First-principles data

In the lab, Cr3C2 (Pnma) shows a shear modulus of 182 GPa (polycrystal, ultrasonic interferometry), a Young's modulus of 386 GPa (Cr3C2 type) and a Poisson's ratio of 0.28. BEEF-vdW gives Cr3C2 (Pnma) an isotropic shear modulus of 170 GPa, an E_iso of 433 GPa, an isotropic Poisson ratio ν of 0.271, an elastic stiffness coefficient c11 of 480 GPa, an elastic stiffness coefficient c12 of 216 GPa and an elastic stiffness coefficient c13 of 226 GPa.
PBE+D3 gives infinite-layer LaNiO2 a spin contribution to the Ni magnetic moment of 0.65 μ_B.
When AlI3 (P21/c) is measured, the formation enthalpy is -309 kJ/mol (298 K). AM05 predicts that monoclinic AlI3 (No. 14) (remark: it relaxed far from the starting structure) has a formation energy of -0.64 eV per atom.
HSE06+D3 predicts that orthorhombic Fe4O5 (No. 63) (remark: D3 may have made this false) has a formation energy of -1.61 eV per atom.
B3LYP predicts that β-Ag2MoO4 (remark: the highest polar mode's) has a long-wavelength transverse optical (TO) phonon frequency of 778 cm⁻¹.
optB88-vdW predicts that layered perovskite Sr2RuO4 (I4/mmm) has a spin contribution to the Ru magnetic moment of 0.47 μ_B.
As measured, FeSi (P213) has a band gap of 0.06 eV (cubic, approximate, below 100 K; gap closes at higher temperature). HSE06 gives ε-FeSi (on the r2SCAN structure) a computed VBM–CBM gap of 0.00 eV.
When AsIn (F-43m) is measured, a = 6.06 Å (300 K). BEEF-vdW predicts that AsIn has an a-axis lattice constant of 6.231 angstrom.
LAK gives orthorhombic Ba2InSmTe5 (No. 36) a formation energy of -1.48 eV per atom.
Experimentally, NiP2 (C2/c) has an optical gap of 0.73 eV (298 K). DD-RSH-CAM gives monoclinic NiP2 (on the r2SCAN structure) a computed VBM–CBM gap of 0.90 eV.
In experiments on B6La (Pm-3m), the formation enthalpy is -400 kJ/mol (cubic hexaboride). PBE gives cubic B6La (No. 221) a formation energy of -0.56 eV per atom.
r²SCAN+D3 gives chalcopyrite AgFeSe2 (remark: in its own antiferromagnetic order) a net spin moment of 0.00 Bohr magnetons per atom.
PBEsol predicts that orthorhombic Ba3Se7Th (No. 44) has an atomic volume of 30.6 A^3/atom.
r2SCAN predicts that PrAlO3 (R-3c) has a formation energy of -3.56 eV per atom.
PBE+U predicts that cubic perovskite F3KMn (remark: in its own antiferromagnetic order) has a net spin moment of 0.00 Bohr magnetons per atom.
In experiments on CdSb (Pbca), the band gap is 0.45 eV (298 K). HSE06 predicts that CdSb (Pbca) (on the r2SCAN+rVV10 structure) has a computed VBM–CBM gap of 0.52 eV.